Computed values

[DFT-r2SCAN] TiTa3O8 in P2/m: theoretical band gap = 0.00 eV
[DFT-PBE] Ga₄P₂AsSb in No. 25, biaxially strained by -2% in the (100) plane: longest distance from P to its first shell of neighbours = 2.419 Å, strain normal to the (100) plane = 1.107 %
[MACE-MPA-0 (machine-learned potential)] Ta₃WVC₅ in No. 44: energy of formation = -0.44 eV/atom
[PBEsol+U] MgTiO3 in R3m (remark: without LO-TO splitting): top optical phonon = 707 cm-1; vs observed: MgTiO3 (R-3): highest zone-centre phonon = 714 cm⁻¹ (powder, 293 K, Raman spectroscopy)